Li2TlPO4 in I-42m, -1.5% uniaxial strain along [100] by LDA+SOC -> atomic volume 11.8 Å^3/atom
hexagonal LiO in P63/mmc, +1% biaxial strain in the (11-20) plane by r²SCAN -> atomic volume 8.1 Å^3/atom; vs lab value: unstrained LiO (P63/mmc): volume 8.37 Å³/atom (diffraction)
potassium hexafluoroantimonate in R-3 by optB88-vdW -> atomic volume 14.7 Å^3/atom
AlB2-type TiB2 in P6/mmm by HSEsol -> atomic volume 8.3 Å^3/atom; vs lab value: volume 8.59 Å³/atom (diffraction)